First-principles data

Compound  Symmetry  Case  measured  Theory  Remark  Result
ScNbMnFe  P-43m  -  -  vdW-DF-cx  doubtful: it includes the strain energy of another functional's geometry  energy relative to the F-43m ordering -14.20 meV/atom
SrGeTe2  P4/mmm  -  -  HSE06  -  theoretical lowest direct band-gap energy E_dir 1.284 eV
RuBi2O6  C2/m  -  -  r2SCAN  -  lattice constant a 15.92 angstrom; unit cell dimension b 3.785 angstrom; unit-cell parameter c 8.056 angstrom; calculated density 8.604 g cm⁻³; nearest-neighbor distance averaged over all atoms 2.048 angstrom; β (conventional cell) 102.0 deg
tetragonal perovskite SrSnO3  -  at 3 GPa  SrSnO3 (Pnma) at ambient pressure: volume = 13.13 Å³/atom (diffraction)  r2SCAN  -  average volume per atom 13.1 Å3/atom
InAl2P3  C2/m  at 0.5 GPa  -  LDA  doubtful  hole effective mass (harmonic mean over directions) 0.317 mₑ
AuZn3  Pmm2  -  -  PET-OMAD-S (machine-learned potential)  without LO-TO splitting  highest-frequency Γ mode without LO–TO splitting 201 cm⁻¹
FePt2Ag  P4/mmm  -  -  r2SCAN+rVV10  -  average volume per atom 15.0 Å3/atom
Mg2Be4Se3Te3  P3m1  -  -  PET-OMat-S (machine-learned potential)  without LO-TO splitting  highest-frequency Γ mode without LO–TO splitting 532 cm⁻¹
HfMnCoPt  Pmmm  on the lattice of VMnCoPt  -  PBEsol  doubtful  E_MCA (positive: easy axis, negative: easy plane) -0.185 meV/atom; magnetocrystalline anisotropy energy density (positive for an easy axis) -2.447 MJ/m³
C6H4S4  P-1  at 1 GPa  -  TASK  -  theoretical lowest direct band-gap energy E_dir 2.079 eV
La2YScO6  P2_1/c  +0.8% biaxial strain in the (001) plane  -  HSE06  -  longest Y–neighbour distance in the first coordination sphere 2.256 angstrom; out-of-plane strain ε_⊥ for the (001) orientation -0.739 %
AuCuFe2O4  P-6m2  -1.2% biaxial strain in the (0001) plane  -  r2SCAN  -  average volume per atom 11.6 Å3/atom
YCuO3  R-3c  -  -  PBEsol  -  average volume per atom 10.5 Å3/atom
Fe2Co2Pd4As3P  Fmm2  -  -  r2SCAN  -  average volume per atom 13.5 Å3/atom
GaAlBP3  Cm  -  -  HSE03  -  average electron effective mass 0.34 mₑ
C20H10N2  P-1  at 2 GPa  -  r2SCAN+D3(BJ)  -  theoretical lowest direct band-gap energy E_dir 0.830 eV
C4H6N2Te3  P2_1/c  -  -  r2SCAN+D4  doubtful: it includes the strain energy of another functional's geometry  ΔH_f 0.20 eV per atom
Na2ThAs2  P-3m1  -  -  r2SCAN  -  theoretical lowest direct band-gap energy E_dir 1.881 eV
Sr2InBi5  Cmmm  -  -  HSE03  without LO-TO splitting  highest-frequency Γ mode without LO–TO splitting 129 cm⁻¹
RuCoNi2Si8  R-3m  -  -  PBEsol  -  density of states within about 0.4 eV of the Fermi energy 0.272 states/eV per atom
Hf3SiC  Cmcm  -0.8% biaxial strain in the (001) plane  -  BLYP  -  theoretical VBM–CBM gap 0.00 eV
Ga3Cd2  R-3m  -  -  PBEsol  -  single-crystal elastic constant C11 63.66 GPa; single-crystal elastic constant C12 62.19 GPa; single-crystal elastic constant C13 48.11 GPa; single-crystal elastic constant C33 51.04 GPa; single-crystal elastic constant C44 5.87 GPa
MnTiVO4  Cm  +0.8% biaxial strain in the (010) plane  -  PBEsol  -  magnetization M 0.39 Bohr magnetons per atom
C8H6N2S6  P21/c  at 2 GPa  -  r2SCAN  -  hole effective mass (harmonic mean over directions) 0.923 mₑ